Formula & Space group & Case & Method & Remark & Result & measured \\
\hline
Ta$_2$Pb & #139 & - & TM & - & mean atomic volume 19.5 Å3/atom & - \\
LaAuZn$_2$ & #160 & - & r²SCAN & - & ρ 8.896 g cm⁻³; avg. NN distance r$_{NN}$ 2.764 Å; lattice parameter along the a axis 4.414 Å; c 15.49 Å; mean bond length between the Au site and its 10 nearest neighbours 2.934 Å & - \\
InGa$_3$Al$_3$N$_7$ & #160 & - & PET-OMAD-S (machine-learned potential) & - & elastic constant C$_{44}$ 77.31 GPa; Poisson's ratio from the Hill-averaged bulk and shear moduli 0.277; estimated Vickers hardness (empirical correlation) 13.96 GPa; speed of sound (longitudinal, polycrystalline) 7.615 km/s; shear sound speed (polycrystalline) 4.230 km/s; θ$_D$^el 620.5 K & - \\
SrAl$_2$Se$_4$ & #97 & - & r²SCAN & doubtful & m$_h$* (harmonic average over directions) 1.215 m₀ & - \\
Co$_3$Ag$_2$Ru$_3$ & #156 & - & PET-OMat-S (machine-learned potential) & not the ground state & incompressibility 176 GPa & - \\
K$_2$TiH$_6$ & #189 & - & HSE06 & - & calculated direct gap E$_g$,dir 4.356 eV; m$_h$* (harmonic average over directions) 2.580 m₀; Hill-averaged shear modulus G$_H$ 27.16 GPa; VRH-averaged elastic modulus E 66.97 GPa; elastic constant C$_{11}$ 79.76 GPa; elastic constant C$_{12}$ 27.45 GPa & - \\
Cd$_2$SnSe$_4$ & #121 & - & PBEsol & doubtful & average high-frequency dielectric constant 7.816; directionally averaged long-wavelength refractive index 2.796 & - \\
Ta2NbMoP4 & Pmm2 & - & PBEsol & - & bulk resistivity at room temperature 22.1 μΩ·cm & - \\
Mn$_2$FeSi & #123 & on the lattice of Mn2FeZn & PBEsol+SOC & - & DOS within ~0.2 eV of E$_F$ 1.051 states/eV per atom; highest spin magnetic moment among all atomic sites 2.081 μ_B; maximum absolute m$_{orb}$ over all atomic sites 0.043 μ_B & - \\
NaSnI$_3$ & #36 & - & rVV10 & - & m$_h$* (harmonic average over directions) 0.917 m₀ & - \\
cuprite Cu$_2$O & - & - & HSE06 & - & calculated energy band gap 1.96 eV & band gap = 2.0 eV (bulk) \\
MgCd5HfO8 & Immm & - & r²SCAN & - & mean atomic volume 13.3 Å3/atom & - \\
InP & Fm-3m & on the lattice of ScP & HSE06 & without LO-TO splitting & highest phonon wavenumber at q = 0 (without LO–TO splitting) 212 cm-1 & unstrained InP (zincblende, F-43m): highest zone-centre phonon = 308.2 cm⁻¹ (4.2 K, quoted from earlier work) \\
SrLaAgSeTe$_2$ & #63 & - & r²SCAN & - & minimum optical phonon frequency ω$_{min}$ at the Γ point (imaginary modes negative) 42.22 cm-1 & - \\
PtPd$_2$Cu & #123 & - & r2SCAN+rVV10 & - & mean atomic volume 14.0 Å3/atom & - \\
SrTl$_2$Sb$_2$ & #166 & - & HSE06 & doubtful: it includes the strain energy of another functional's geometry & formation energy per atom -0.39 eV per atom & - \\